First-principles data

CdZnHgSe$_{3}$ (Cc), uniaxial strain ε = +1% along [010] | r²SCAN+D3(BJ)-ATM | cell volume per atom 26.6 Å^3/atom
Bi2CrAlO6 (R3) | TM | electron band mass 0.44 m_0
MoNa$_{2}$Br$_{6}$ (R$\bar{3}$), uniaxial strain ε = -4.5% along [11$\bar{2}$0] | r²SCAN+rVV10 | cell volume per atom 27.9 Å^3/atom
ZnNaP (P6$_{3}$/mmc) | QSGW | calculated smallest direct gap 2.513 eV
ScHfN (P-6m2) | PBEsol | (ρλ)_ab 25.36 10⁻¹⁶ Ω m² | ρ$_{0λ}$ along c 36.41 10⁻¹⁶ Ω m² | Voigt-Reuss-Hill Poisson ratio ν$_{VRH}$ 0.251 | longitudinal wave velocity of the polycrystalline aggregate 5.305 km/s | polycrystalline shear wave velocity 3.060 km/s | Debye characteristic temperature from elastic data 409.6 K
A-type Y2O3 (P-3m1), +3.6% shear strain between [0001] and [11-20] | r²SCAN+D3(BJ) | strain energy E$_{s}$ 4.988 meV atom⁻¹ | σ$_{shear}$ 3.308 GPa
SnHfSe$_{2}$Te$_{2}$ (P3m1) | LDA (VWN) | density of states within about 0.2 eV of the Fermi energy 0.242 states/eV per atom
SnSi4C (Imm2), at 4 GPa | OFR2 | density of states within about 0.2 eV of the Fermi energy 0.185 states/eV per atom
AlTaMg$_{2}$B$_{8}$ (P6/mmm) | SevenNet-l3i5 (machine-learned potential) | single-crystal elastic constant C44 8.33 GPa | Voigt-Reuss-Hill Poisson ratio ν$_{VRH}$ 0.332 | longitudinal wave velocity of the polycrystalline aggregate 6.681 km/s | polycrystalline shear wave velocity 3.352 km/s | Debye characteristic temperature from elastic data 534.3 K
LaScInN3 (P2/m) | MACE-MPA-0 (machine-learned potential) (remark: without LO-TO splitting) | maximum zone-center phonon frequency (no LO-TO splitting) 552 cm⁻¹
Mg$_{4}$S$_{2}$SeTe (Cm) | AM05 | calculated band gap 1.98 eV
Y4Se3O4 (Amm2) | r2SCAN | electron band mass 0.16 m_0
wurtzite SiGe (P63mc), at 2 GPa | GFN1-xTB (tight binding) (remark: without LO-TO splitting) | maximum zone-center phonon frequency (no LO-TO splitting) 348 cm⁻¹; vs measured: Si0.5Ge0.5 (diamond-type random alloy, Fd-3m): highest zone-centre phonon 490 cm⁻¹ (film, 300 K, Raman scattering)
Ga$_{2}$Rb$_{2}$SiGe (P$\bar{6}$m2) | BEEF-vdW | ΔH$_{f}$ -0.15 eV atom⁻¹
MgZnS2 (I-42d) | GLLB-SC | calculated band gap 4.91 eV
CaZn2Si2 (P63/mmc) | PET-OMAD-S (machine-learned potential) | cell volume per atom 19.5 Å^3/atom
Rh$_{3}$Ca$_{2}$Sb (R$\bar{3}$m) | HSE06 | compression modulus 117 GPa
Ba2Rh2Zn (R-3m) | HSE06 (remark: without LO-TO splitting) | maximum zone-center phonon frequency (no LO-TO splitting) 215 cm⁻¹
PbCoRuO$_{6}$ (P312), P = 8 GPa | PBEsol (remark: doubtful) | cell volume per atom 11.1 Å^3/atom
SnOsZr (P$\bar{6}$2m) | r²SCAN+SOC (remark: doubtful: it includes the strain energy of another functional's geometry) | ΔH$_{f}$ -0.29 eV atom⁻¹
ordered In$_{0.5}$Ga$_{0.5}$F$_{3}$ (R$\bar{3}$) | PET-OMAD-S (machine-learned potential) | polycrystalline shear wave velocity 2.475 km/s | Debye characteristic temperature from elastic data 338.8 K
Rb5CuO2Te (P4/mmm) | PBEsol | compression modulus 22 GPa
TaAu$_{3}$Te$_{4}$ (P$\bar{4}$3m) | PET-OMat-S (machine-learned potential) | longitudinal wave velocity of the polycrystalline aggregate 2.136 km/s | polycrystalline shear wave velocity 1.223 km/s | Debye characteristic temperature from elastic data 126.9 K
Ga$_{4}$InN$_{3}$As$_{2}$ (R3m) | PBEsol | density of states within about 0.2 eV of the Fermi energy 0.123 states/eV per atom